compound & space group & system & experiment & functional & remark & result \\
\hline
rhombohedral Cd$_3$Mg$_2$S$_2$Se$_3$ & R3m, #160 & - & - & HSE & - & calculated direct band gap 2.041 eV \\
monoclinic Zn$_2$NaK$_3$Se$_4$ & Cm, #8 & - & - & RS-DDH & - & calculated direct band gap 3.638 eV \\
trigonal BiSrPO$_6$ & P312, #149 & - & - & TASK & - & calculated direct band gap 2.513 eV \\
ZrSn2S3Se3 & P3m1 & +1.5% uniaxial strain along [11-20] & - & HSE06+D3(BJ) & - & calculated direct band gap 1.879 eV; E$_{strained}$ − E$_{unstrained}$ 1.908 meV per atom; tension-positive uniaxial stress 1.750 GPa \\
Zn₂AsBr & I4̄2d & in the unit cell of Zn₂PBr & - & RS-DDH & - & calculated direct band gap 2.486 eV \\
rhombohedral ordered CdSe$_{0.5}$Te$_{0.5}$ & R3m, #160 & -2% uniaxial strain along [0001] & - & HSE & - & calculated direct band gap 1.104 eV \\
rhombohedral BaB$_2$HfO$_6$ & R-3, #148 & +2% uniaxial strain along [11-20] & - & HSE & - & calculated direct band gap 6.520 eV; E$_{strained}$ − E$_{unstrained}$ 2.902 meV per atom; tension-positive uniaxial stress 3.630 GPa \\
CsRb3Sr2Ca2As4 & Fmm2 & at 1.5 GPa & - & r2SCAN+D3(BJ)-ATM & - & calculated direct band gap 1.856 eV \\
Rb2La2SSe3 & P3m1 & - & - & DD-r2SCANH & - & calculated direct band gap 4.183 eV \\
orthorhombic GeSi$_2$ & Imma, #74 & at 4 GPa & - & HSE & - & calculated direct band gap 1.510 eV \\
tetragonal Ga$_2$ZnSiAs$_4$ & I-42m, #121 & +2% biaxial strain in the (100) plane, other dimensions held & - & r²SCAN & - & calculated direct band gap 0.959 eV \\
rhombohedral Ba$_2$PCl & R-3m, #166 & - & - & PBE0@PBE & - & calculated direct band gap 2.525 eV \\
Sc2AlN3 & Cmcm & - & - & GGA-PBEsol & - & calculated direct band gap 0.517 eV \\
MgRuSi2O6 & C2/m & - & - & HSE & - & calculated direct band gap 3.047 eV; reciprocal of the direction-averaged inverse hole effective mass 2.328 m0 \\
tetragonal Zn$_2$GeSiN$_4$ & I-4, #82 & -1% biaxial strain in the (001) plane & - & DD-RSH-CAM & - & calculated direct band gap 4.679 eV \\
AlN & Fm-3m & -0.8% uniaxial strain along [111] & AlN (F-43m): smallest direct gap 5.93 eV (film, spectroscopic ellipsometry) & GLLB-SC & - & calculated direct band gap 8.067 eV \\
orthorhombic AuRb$_2$As & Cmcm, #63 & - & - & evGW0@r2SCAN & - & calculated direct band gap 1.897 eV \\
Cd3ZnTe3S & Pmm2 & +1% uniaxial strain along [001] & - & mBJ & - & calculated direct band gap 1.544 eV \\
BeTe & F-43m & +1.5% uniaxial strain along [001] & unstrained BeTe (F-43m): smallest direct gap 4.1 eV (298 K) & r²SCAN & - & calculated direct band gap 3.993 eV \\
trigonal CaRbSbI$_6$ & P312, #149 & +1.5% biaxial strain in the (0001) plane, other dimensions held & - & r²SCAN & - & calculated direct band gap 2.833 eV \\
SnGe3S4 & P3m1 & - & Ge0.75Sn0.25S (Pnma): smallest direct gap 1.43 eV (nanostructure, diffuse reflectance) & r2SCAN+rVV10 & doubtful: it relaxed to a cell whose proportions differ from the given one's by over 8% & calculated direct band gap 1.353 eV \\
rhombohedral Zn$_2$CaSeO$_6$ & R-3, #148 & on the lattice of CaZn2TeO6 & - & HSE & - & calculated direct band gap 3.683 eV \\
rhombohedral In$_2$Zn$_2$MgO$_6$ & R3m, #160 & +2% biaxial strain in the (11-20) plane, other dimensions held & - & AM05 & - & calculated direct band gap 1.046 eV \\
monoclinic MgCu$_2$SiSe$_2$Te$_2$ & C2, #5 & - & - & HISS+SOC & - & calculated direct band gap 2.208 eV; reciprocal of the direction-averaged inverse hole effective mass 0.352 m0 \\